Ca2NiRuO6 (space group C2/m) / r²SCAN+U / atomic volume: 11.3 Å^3/atom
MgO6Ta2 (space group Pbcn) / r2SCAN / atomic volume: 11.3 Å^3/atom; vs lab value: MgO6Ta2 (P42/mnm): volume 11.38 Å³/atom (diffraction)
Ba3IrMgO6 (space group R-3c) / r2SCAN / atomic volume: 15.4 Å^3/atom
AuF5Pd (space group P-1) / r2SCAN / atomic volume: 15.1 Å^3/atom